Calculated properties

Calculations on intermetallic MgAg (R-3m, rhombohedral) with PET-OMat-S (machine-learned potential) yield a cell volume per atom of 19 Å³ per atom. Experimentally, MgAg (Pm-3m) has a volume of 18.16 Å³/atom (diffraction).

With optB88-vdW, we obtain for a neutral O interstitial in TaSi2 (P3212) (27-atom cell) a density of electronic states g(E) within roughly 0.4 eV on either side of the Fermi level of 0.281 states/eV per atom.

Calculations on the (11-20) surface of cesium oxide Cs2O (R-3m, rhombohedral) (thickness t = 10.6 Å) with DFT-PBE yield an ionization energy of 2.1 eV.

Calculations on a (111)-oriented film of intermetallic Pt3Zn (≈9 Å thick, Zn → Ga substitution at the outermost Zn sites) with DFT-r2SCAN yield a density of electronic states g(E) within roughly 0.2 eV on either side of the Fermi level of 0.783 states/eV per atom.

With PET-OMat-S+D3(BJ) (machine-learned potential), we obtain for GaInSSe (R3m, rhombohedral) (remark: without LO-TO splitting) a highest phonon wavenumber at q = 0 (without LO–TO splitting) of 298 cm⁻¹.

With DFT-PBEsol, we obtain for an intermetallic Ni6AuCu2Sn3(10-10) slab (P-3m1, trigonal) (thickness t = 7.3 Å) a WF of 4.7 eV.

Calculations on rock-salt LaAs with DFT-PBE yield a lattice constant a of 6.197 angstrom, a crystal density of 5.968 g/cm^3, an avg. NN distance r_NN of 3.099 angstrom and a smallest interatomic separation of 3.099 angstrom. Experimentally, LaAs (Fm-3m) has a = 6.137 Å (NaCl type).

Calculations on a Ta3CN2(0 1 0) slab (Amm2, orthorhombic) (thickness t = 4.6 Å) with DFT-r2SCAN (remark: doubtful: it includes the strain energy of another functional's geometry) yield a surface energy γ of 3.4 J/m^2.

Calculations on the hafnium zirconium platinum germanide Hf3ZrPt4Ge4 (P-43m, cubic) with DFT-PBEsol yield a bulk modulus B_0 of 164 GPa.

Calculations on the (0 1 0) surface of nickel silicide NiSi (Pmmn, orthorhombic) (thickness t = 6.5 Å) with AM05 yield a WF of 4.6 eV. In the lab, NiSi (Pnma) shows a work function of 4.82 eV.

Calculations on substitutional Au on the Pt site in platinum nickel silicide PtNiSi2 (P4mm, tetragonal) (dopant: Au, 25%) with optB88-vdW yield a density of electronic states g(E) within roughly 0.4 eV on either side of the Fermi level of 0.348 states/eV per atom.

Calculations on a neutral Mo antisite on the W site in MoWS2Te2 (P3m1, trigonal) (24-atom supercell, referenced to the pure elements) with rev-vdW-DF2 yield a ΔE_f of -0.5 eV.

With DFT (LDA), we obtain for the gallium aluminum phosphide GaAlP2 (P3m1, trigonal) a lattice constant a of 3.817 angstrom, a unit-cell parameter c of 12.57 angstrom, a crystal density of 3.322 g/cm^3, an avg. NN distance r_NN of 2.341 angstrom and a smallest interatomic separation of 2.339 angstrom.

Calculations on a sheet of CrSBr (Pmmn) (2 layers) with LDA+U yield a magnetic moment of 1.0 Bohr magnetons per atom.

With DFT-PBE, we obtain for an anatase TiO2(1 1 0) slab (thickness t = 8.0 Å) a calculated energy gap of 2.6 eV. Measurements on bulk TiO2 (anatase, I41/amd) find a band gap of 3.2 eV (bulk).

With DFT (LDA), we obtain for the (010) surface of BiSb3S2Te4 (Cm) (8.3 Å film) an ionization energy of 5.1 eV.

Calculations on substitutional F on the O site (site 2 of 6) in magnesium zinc oxide MgZn5O6 (P3m1, trigonal) (1 of 18 replaced) with DFT (LDA) (remark: doubtful: it includes the strain energy of another functional's geometry) yield a ΔE_sub of 0.6 eV.

Calculations on substitutional B on the C site in WHfCGe (R3m, rhombohedral) (1 of 7 replaced) with DFT-r2SCAN yield a density of electronic states g(E) within roughly 0.4 eV on either side of the Fermi level of 0.327 states/eV per atom.

With DFT-PBE, we obtain for a GeSi3(11-20) slab (P3m1, trigonal) (d_slab = 5.8 Å, hydrogen termination) (remark: doubtful: it includes the strain energy of another functional's geometry) an E_surf with the bulk solid and H2 molecules as reference states of 0.181 J/m^2.

Calculations on a (0001) film of Si3N4 (about 7 Å thick, with As for the outermost N) with HSE06@PBE yield an ionization energy of 5.9 eV.

Calculations on a VNbAsP(1 0 0) slab (Imm2, orthorhombic) (thickness t = 6.6 Å) with DFT-PBE yield a density of electronic states g(E) within roughly 0.2 eV on either side of the Fermi level of 0.881 states/eV per atom.

With DFT-PBE, we obtain for Zn3HgCdPbSe6 (Cm, monoclinic) a heat of formation of -0.5 eV atom⁻¹.

With DFT-r2SCAN, we obtain for a neutral S interstitial in Pb5S3Se2 (C2/m, monoclinic) (calculated in a cell of 30 atoms) a displacement d_max of the most displaced host atom of 1.007 angstrom.

With PET-OMat-S (machine-learned potential), we obtain for the vanadium niobium oxide VNbO4 (Imm2, orthorhombic) a shear modulus (VRH average) of 22.58 GPa, an E_Hill of 63.17 GPa, a Hill-averaged Poisson ratio of 0.399, a longitudinal wave velocity of the polycrystalline aggregate of 6.657 km s⁻¹, a v_t (polycrystal) of 2.731 km s⁻¹ and a Debye characteristic temperature from elastic data of 344.9 K.